Within r²SCAN+rVV10, orthorhombic Pb15TiO17 (space group Pmm2, No. 25) is found to have a V/N of 18.6 Å³/atom.
trigonal SrMn2F6 (space group P-31m, No. 162) was studied in r²SCAN+U, where its V/N equals 15.3 Å³/atom.
Within DFT (r2SCAN), rhombohedral Mg2Pt3Sn2 (space group R3m, No. 160) is found to have a V/N of 18.4 Å³/atom.
VMo2O6 (space group P42/mnm) was studied in hybrid DFT (HSE06), where its V/N equals 10.7 Å³/atom.
Within DFT (r2SCAN), MnFeGa (space group P3m1) is found to have a V/N of 13.2 Å³/atom.
Within r²SCAN+rVV10, In5As3S3 (space group Pmm2) is found to have a V/N of 28.0 Å³/atom.
monoclinic Sc4SiN3 (space group P21/m, No. 11) (without spin polarization) was studied in hybrid DFT (HSE06), where its V/N equals 13.1 Å³/atom.
Within DFT (r2SCAN), orthorhombic KSi2N3 (space group Cmc21, No. 36) is found to have a V/N of 11.2 Å³/atom.
Within DFT (r2SCAN), trigonal Mn2Co3Al (space group P-3m1, No. 164) is found to have a V/N of 11.4 Å³/atom.
Nb3Mo2 (space group I4/mmm) was studied in DFT (r2SCAN), where its V/N equals 16.9 Å³/atom.
Within DFT (r2SCAN), Zr5PS4 (space group Immm) is found to have a V/N of 18.2 Å³/atom.
Within DFT (r2SCAN), orthorhombic Ca2Ir2Ge (space group Immm, No. 71) is found to have a V/N of 20.4 Å³/atom.
Within r²SCAN+rVV10, orthorhombic K2PdAs2 (space group Cmcm, No. 63) is found to have a V/N of 27.4 Å³/atom.
Within r²SCAN+rVV10, hexagonal CaP (space group P-62m, No. 189) is found to have a V/N of 23.8 Å³/atom.
Within DFT (r2SCAN), brownmillerite Ba2In2O5 is found to have a V/N of 17.0 Å³/atom. Measurements on it find a volume of 16.97 Å³/atom (diffraction).
Within DFT (r2SCAN), tetragonal Gd3Ag4Cd2 (space group I4/mmm, No. 139) is found to have a V/N of 22.6 Å³/atom.
Within r²SCAN+rVV10, beta-InSe is found to have a V/N of 29.6 Å³/atom.
Within r²SCAN+U, monoclinic Ag3NiF6 (space group P21/c, No. 14) is found to have a V/N of 13.4 Å³/atom.
tetragonal TlNi2S2 (space group I4/mmm, No. 139) was studied in DFT (r2SCAN), where its V/N equals 18.4 Å³/atom. In experiments on it, the volume is 18.36 Å³/atom (diffraction).
Bi5ScO9 (space group Cm) was studied in r²SCAN+rVV10, where its V/N equals 15.9 Å³/atom.
Within r²SCAN+rVV10, rhombohedral In3Se (space group R-3m, No. 166) is found to have a V/N of 26.1 Å³/atom.
tetragonal RhAg8 (space group I4/mmm, No. 139) was studied in DFT (r2SCAN), where its V/N equals 16.8 Å³/atom.
Within DFT (r2SCAN), orthorhombic K2Se3 (space group Cmc21, No. 36) is found to have a V/N of 31.0 Å³/atom. As measured, it has a volume of 30.89 Å³/atom (diffraction).
Within DFT (r2SCAN), cubic ScCrF6 (space group Fm-3m, No. 225) is found to have a V/N of 15.0 Å³/atom.